Computed values

ordered Mg0.5Zn0.5O (P-3m1, trigonal), -0.5% uniaxial strain along [0001] / r2SCAN meta-GGA / calculated band gap: 2.62 eV; vs observed: Mg0.5Zn0.5O (alloy): band gap = 4.5 eV (film)
Sr3Sc4O9 (R3) / GGA-PBEsol / bulk modulus: 132 GPa
Ba3SSe2 (P-3m1, trigonal) / GGA-PBEsol / hole mass (harmonic mean over directions): 0.488 m_e / shear modulus (Hill average): 23.79 GPa / Young's modulus (Hill average): 60.11 GPa / elastic constant C11: 72.16 GPa / elastic constant C12: 23.38 GPa
hexagonal GaTe / r2SCAN+D3(BJ) / lowest optical phonon at the zone centre (negative if imaginary): 17.38 cm⁻¹ / mean lattice thermal conductivity at 300 K: 11.22 W/(m K) / lattice thermal conductivity across the c axis at 300 K: 16.28 W/(m K) / mean lattice thermal conductivity at 300 K with a single isotope of each element: 11.79 W/(m K); vs observed: GaTe (C2/m): thermal conductivity = 8 W/(m K) (single crystal, 300 K, laser flash)
Fe3In (Pm-3m, cubic) / optB86b-vdW / volume: 13.5 Å³/atom
Ba2AgCuS4 (P4/mmm, tetragonal) / r2SCAN meta-GGA / energy of formation: -1.27 eV/atom
BN (F-43m, cubic), +2.4% biaxial strain in the (110) plane, other dimensions held / GFN1-xTB (tight binding) / energy relative to the unstrained cell: 20.85 meV/atom / mean in-plane stress, positive in tension: 22.46 GPa
AgTaWMo (Pm) / PBEsol+DMFT / largest lasting moment of a d shell in the paramagnet: 0.093 μB / largest instantaneous moment of a d shell: 1.758 μB / mass enhancement of the quasiparticles: 1.046